| formula | space group | system | functional | atomic volume [Å3/atom] | observed |
|---|---|---|---|---|---|
| zinc-blende GaBi | - | under 2 GPa | DFT-PBE | 32 | - |
| B2 NbRu | Pm-3m | - | DFT-r2SCAN | 16 | volume = 16.14 Å³/atom (diffraction) |
| NiRu | Pmm2 | - | DFT-PBEsol | 12 | - |
| hcp Re | P63/mmc | - | PET-OMAD-S (machine-learned potential) | 15 | volume = 14.71 Å³/atom (diffraction) |
| rock-salt PbSe | Fm-3m | - | DFT-PBE | 30 | volume = 28.67 Å³/atom (298 K, diffraction) |
| MgCu2-type LuAl2 | - | - | DFT (LDA) | 18 | - |
| NiSnO3 | R-3 | - | DFT-PBE | 12 | - |
| Ca2NF | R-3m | - | PET-MAD-S 1.6 (machine-learned potential) | 15 | - |